{"compound": "C₂₄H₁₆S₂", "space_group": "No. 14", "system": "pressure: 1.5 GPa", "method": "SCC-DFTB+LJ (tight binding)", "calculated bandgap energy [eV]": 2.01}
{"compound": "C₄H₁₆Cl₄FeN₂", "space_group": "No. 14", "method": "rVV10", "calculated bandgap energy [eV]": 0.22}
{"compound": "Na₄Li₄HfTiO₈", "space_group": "No. 2", "method": "LAK", "calculated lowest direct bandgap [eV]": 3.440}
{"compound": "B₇N₂P₃As₂", "space_group": "No. 160", "method": "PET-OMAD-S (machine-learned potential)", "formation energy [eV/atom]": -0.14}
{"compound": "BaSrLi₂S₂F₂", "space_group": "No. 99", "method": "SevenNet-0 (machine-learned potential)", "VRH shear modulus G [GPa]": 25.82, "isotropic Young's modulus in the Voigt–Reuss–Hill (VRH) scheme [GPa]": 66.19, "elastic modulus C11 [GPa]": 92.24, "elastic modulus C12 [GPa]": 26.46, "elastic modulus C13 [GPa]": 37.24, "elastic modulus C33 [GPa]": 69.86}
{"compound": "Fe₆PtPdAg₂", "space_group": "No. 99", "method": "EAM (force field)", "remark": "doubtful: it relaxed to a cell whose proportions differ from the given one's by over 8%", "atomic volume [Å³ per atom]": 13.4}
{"compound": "HfPdCo", "space_group": "No. 107", "method": "PBEsol", "minimum optical phonon frequency ω_min at the Γ point (imaginary modes negative) [cm⁻¹]": 123.4}
{"compound": "Y₂GaAl₄Si", "space_group": "No. 38", "system": "+0.75% equibiaxial strain in (001)", "method": "r2SCAN", "calculated bandgap energy [eV]": 0.00}
{"compound": "W₂MoSe₆", "space_group": "No. 187", "method": "HSE06+D3", "atomic volume [Å³ per atom]": 20.8}
{"compound": "SrGeF₆", "space_group": "No. 225", "method": "SCAN", "formation energy [eV/atom]": -3.28}
{"compound": "Ti2TaVN2", "space_group": "P4mm", "system": "-1.5% biaxial strain in the (100) plane, other dimensions held", "method": "PBEsol", "reflectance at 589 nm [%]": 55.21, "real part of the complex refractive index at 589 nm": 2.808, "optical constant k at λ = 589 nm": 3.252, "real part of the complex refractive index at 193 nm": 1.625, "optical constant k at λ = 193 nm": 2.371}
{"compound": "BaCdNH", "space_group": "No. 186", "method": "PET-MAD-S 1.6 (machine-learned potential)", "VRH shear modulus G [GPa]": 29.43, "isotropic Young's modulus in the Voigt–Reuss–Hill (VRH) scheme [GPa]": 74.30, "elastic modulus C11 [GPa]": 102.2, "elastic modulus C12 [GPa]": 37.68, "elastic modulus C13 [GPa]": 34.82, "elastic modulus C33 [GPa]": 63.31}
{"compound": "AgMgPS2O2", "space_group": "C2", "method": "HSE06", "electron band mass [m0]": 0.38}
{"compound": "TaNb₂Mo₃", "space_group": "No. 10", "system": "-1% equibiaxial strain in (001)", "method": "PBEsol", "calculated bandgap energy [eV]": 0.00}
{"compound": "CdHg₃S₄", "space_group": "No. 160", "system": "uniaxial strain ∥ [112̄0]: +2.4%", "method": "SevenNet-l3i5+D3(BJ) (machine-learned potential)", "energy difference ΔE with respect to the unstrained lattice [meV atom⁻¹]": 1.584, "uniaxial stress σ (positive in tension) [GPa]": 0.816}
{"compound": "PbTe", "space_group": "No. 221", "method": "PBEsol", "atomic volume [Å³ per atom]": 29.6, "experiment": "PbTe (Fm-3m): volume = 33.90 Å³/atom (diffraction)"}